First-principles data

| Compound | Symmetry | Case | Functional | Remark | Result | experiment |
|---|---|---|---|---|---|---|
| CrSBr | Pmmn | -0.8% [001] uniaxial strain | DFT (LDA) | - | net magnetic moment μ 1.00 μB/atom | unstrained CrSBr (orthorhombic layered van der Waals, Pmmn): saturation moment per atom 0.9167 μB (single crystal, in a saturating field, magnetization) |
| h-ScN | P63/mmc | - | PET-MAD-S 1.6+D3(BJ) (machine-learned potential) | without LO-TO splitting | highest-frequency Γ mode without LO–TO splitting 509 1/cm | ScN (Fm-3m): highest zone-centre phonon 340.7 cm⁻¹ (film, spectroscopic ellipsometry) |
| ordered GaP0.25As0.25Sb0.5 | Pm | +2.4% strain along the [100] axis, no transverse cell relaxation | DFT-PBE | - | strain energy 3.702 meV/atom; uniaxial stress σ (positive in tension) 2.030 GPa | - |
| niningerite (MgS) | - | - | DFT-PBE | - | mean atomic volume 17.8 Å³/atom | volume 17.61 Å³/atom (diffraction) |